Simulation summary

crystal	space group	system	functional	remark	result	expt.
M'-YTaO4	P2/c	-2.25% biaxial strain in the (001) plane, other dimensions held	PBEsol	-	hole effective mass (harmonic mean over directions) 1.820 m_0; half-trace of the in-plane stress tensor (compression negative) -9.094 GPa	-
hexagonal VSSe	#187	under biaxial strain of +2% in the (0001) plane, other dimensions fixed	PBE+D3(BJ)	-	magnetization M 0.27 μB per atom	-
tetragonal NiPt₂Fe	#123	(110) in-plane biaxial strain of +2%	EAM (force field)	-	volume per atom 13.0 A^3/atom	-
tetragonal lanthanum(III) oxide (La₂O₃)	#115	-	r²SCAN	-	calculated Eg 2.50 eV	La2O3 (P-3m1): band gap = 6.0 eV (indirect, approximate)
trigonal In₆As₅N	#157	-	PET-OMat-S+D3(BJ) (machine-learned potential)	-	frequency of the lowest Γ-point optical mode (negative values denote imaginary frequencies) 39.71 cm⁻¹	-
CsCl-type CdSc	-	-	PBEsol	-	mass density 6.157 g/cm^3; mean nearest-neighbour distance 3.021 Å; unit-cell parameter a 3.488 Å; mean distance between the scandium site and the 8 closest atoms 3.021 Å	a = 3.513 Å (CsCl type, 298 K)
monoclinic SnTiZr₂Te₈	#10	under uniaxial strain of +3% in the [100] direction, other dimensions fixed	PBE+D3(BJ)	-	mean nearest-neighbour distance 2.826 Å; minimum first-shell coordination distance d_min of Te 2.750 Å; longest Te bond length in the first coordination shell 3.054 Å	-
NiAl2	I4/mmm	-1% biaxial strain in the (001) plane	PBEsol	-	strain perpendicular to the (001) plane 1.479 %	-
orthorhombic Ti₃SrBa₂O₉	#65	-	MACE-MPA-0+D3(BJ) (machine-learned potential)	without LO-TO splitting	highest optical phonon frequency at Γ 754 cm⁻¹	-
GaAl3N4	Pmm2	-	HSE06	-	calculated Eg (direct) 4.508 eV	Al0.75Ga0.25N (alloy, wurtzite, P63mc): band gap = 5.25 eV (film, 300 K, deep-UV photoluminescence)
monoclinic ordered Sn₀.₅Ge₀.₅S₀.₂₅Te₀.₇₅	#8	-	PBE	-	minimum first-shell coordination distance d_min of Sn 2.761 Å; longest Sn bond length in the first coordination shell 3.346 Å	-
PbSe	-	sheet	rSCAN	without LO-TO splitting	highest optical phonon frequency at Γ 201 cm⁻¹	-
monoclinic Ge₂Sb₂SeTe₄	#8	(010) in-plane biaxial strain of -3%	PBEsol	-	unit-cell parameter a 12.86 Å; length of lattice vector b 5.969 Å; c-axis length 9.056 Å; mass density 6.561 g/cm^3; mean nearest-neighbour distance 2.800 Å; minimum first-shell coordination distance d_min of Sb 2.701 Å	-
LiNiGaCl6	P-31c	on the lattice of LiPdGaCl6	r²SCAN	-	mean nearest-neighbour distance 2.425 Å; mean distance between the nickel site and the 6 closest atoms 2.476 Å	-
monoclinic ordered Sn₀.₁Ge₀.₁Si₀.₈C	#6	under +1.8% shear between [001] and [010]	GLLB-SC	-	hole effective mass (harmonic mean over directions) 0.623 m_0	-
HfTaC2	P4/mmm	-	PBE	-	frequency of the lowest Γ-point optical mode (negative values denote imaginary frequencies) 157.4 cm⁻¹	-